Calculated properties

1. HfTiO4 (space group I41/a), no spin: DFT (r2SCAN) E_f -3.57 eV/atom; vs measured: HfTiO4 (orthorhombic alpha-PbO2 type, disordered, Pbcn): formation enthalpy -2034 kJ/mol (powder, 298 K, oxide-melt solution calorimetry with tabulated oxide enthalpies)
2. rhombohedral WTiC2(10-11) surface (space group No. 166): DFT (PBEsol) E_surf 3.25 J m-2